First-principles data

hexagonal ordered Ta0.25Nb0.75N [P-6m2], ε_[0001] = -1.5%, uniaxial / GGA-PBEsol / volume per atom 10.5 Å^3/atom
orthorhombic ordered In0.5Al0.5P0.5Sb0.5 [Pmm2] / optB88-vdW / volume per atom 28.3 Å^3/atom
Cd2SeTe [P3m1] / r2SCAN meta-GGA / volume per atom 32.0 Å^3/atom
monoclinic RhIr3 [C2/m] / MACE-MPA-0 (machine-learned potential) / volume per atom 14.3 Å^3/atom
orthorhombic TaHfSi4 [F222] / GGA-PBE / volume per atom 15.4 Å^3/atom
Na3AgS2 [Ibam], -0.5% biaxial strain in the (001) plane / GGA-PBEsol / volume per atom 22.6 Å^3/atom; vs measured: unstrained Na3AgS2 (Ibam): volume 23.06 Å³/atom (diffraction)
orthorhombic Ti2ZrVSi8 [Amm2] / GGA-PBEsol / volume per atom 14.2 Å^3/atom
Ni7Al2Ge2 [P-6m2], -2.25% biaxial strain in the (0001) plane / GGA-PBEsol / volume per atom 11.6 Å^3/atom
cubic InAuLi2 [F-43m], pressurized to 5 GPa / r2SCAN meta-GGA / volume per atom 15.9 Å^3/atom; vs measured: InAuLi2 (F-43m) at ambient pressure: volume 16.90 Å³/atom (diffraction)
purple plague (AuAl2) / SevenNet-0 (machine-learned potential) / volume per atom 18.6 Å^3/atom; vs measured: volume 18.00 Å³/atom (diffraction)
anatase titania [I41/amd] / PET-OMat-S (machine-learned potential) / volume per atom 11.7 Å^3/atom; vs measured: volume 11.17 Å³/atom (diffraction)
tetragonal Pb4PtRh [I422] / PET-OMAD-S (machine-learned potential) / volume per atom 22.4 Å^3/atom
tetragonal Ni12PtCoMn2 [I4/mmm] / GGA-PBEsol / volume per atom 11.0 Å^3/atom
WC-type NbN [P-6m2] / rev-vdW-DF2 / volume per atom 11.0 Å^3/atom; vs measured: volume 10.44 Å³/atom (diffraction)
tetragonal SrZrO3 [I4/mcm], +1.6% uniaxial strain along [001] / rigid-ion Morse (force field) / volume per atom 14.2 Å^3/atom; vs measured: unstrained SrZrO3 (Pnma): volume 13.79 Å³/atom (diffraction)
O3-MoLiO2 / GGA-PBEsol / volume per atom 8.8 Å^3/atom
Cu3Ag3Sn2 [P4mm], at 10 GPa / PET-OMat-S (machine-learned potential) / volume per atom 15.7 Å^3/atom
monoclinic yttrium orthoniobate (YNbO4) [P21/c], ε_[001] = -2.4%, uniaxial / PET-OMAD-S (machine-learned potential) / volume per atom 12.9 Å^3/atom; vs measured: unstrained YNbO4 (C2/c): volume 12.36 Å³/atom (diffraction)
rock-salt barium sulphide [Fm-3m] / SevenNet-0 (machine-learned potential) / volume per atom 33.7 Å^3/atom; vs measured: volume 32.58 Å³/atom (diffraction)
zinc-blende ZnSe [F-43m] / SCAN / volume per atom 22.4 Å^3/atom; vs measured: volume 22.55 Å³/atom (diffraction)
monoclinic ordered GaP0.5As0.5 [Cm], ε_[001] = -0.8%, uniaxial / GGA-PBEsol / volume per atom 21.2 Å^3/atom
double perovskite TiCa2SiO6, +3% isotropic strain within the (001) plane / PET-OMat-S (machine-learned potential) / volume per atom 10.9 Å^3/atom; vs measured: unstrained TiCa2SiO6 (Fm-3m): volume 10.17 Å³/atom (diffraction)
α-trisilicon tetranitride [P31c], ε_[11-20] = -1.5%, uniaxial / GGA-PBEsol / volume per atom 10.5 Å^3/atom; vs measured: unstrained Si3N4 (P31c): volume 10.49 Å³/atom (diffraction)
trigonal ordered Ta0.5Nb1.5VN3 [P3m1], +1.5% isotropic strain within the (0001) plane / r2SCAN meta-GGA / volume per atom 10.4 Å^3/atom
cubic In2Pt [Fm-3m] / r2SCAN meta-GGA / volume per atom 22.0 Å^3/atom; vs measured: volume 21.37 Å³/atom (diffraction)
ZrPt3Si2Ge2 [Pm] / GGA-PBE / volume per atom 17.3 Å^3/atom
cubic ordered SnSe0.25S0.75 [Pm-3m] / GGA-PBEsol / volume per atom 24.4 Å^3/atom
trigonal WNbSSe3 [P3m1] / rev-vdW-DF2 / volume per atom 20.6 Å^3/atom
orthorhombic AsBiO4 [Cmcm] / CHGNet 0.3.0 (machine-learned potential) / volume per atom 16.2 Å^3/atom; vs measured: AsBiO4 (P21/c): volume 13.35 Å³/atom (diffraction)
monoclinic ordered Sn0.5Ge1.5SiN4 [Pm] / MACE-MPA-0 (machine-learned potential) / volume per atom 12.6 Å^3/atom
orthorhombic Al2In2Ba [Imm2], +3.6% isotropic strain within the (001) plane / PET-OMat-S (machine-learned potential) / volume per atom 28.2 Å^3/atom
B2 FeCo [Pm-3m], pressurized to 10 GPa / GGA-PBE / volume per atom 11.0 Å^3/atom; vs measured: FeCo (Pm-3m) at ambient pressure: volume 11.66 Å³/atom (diffraction)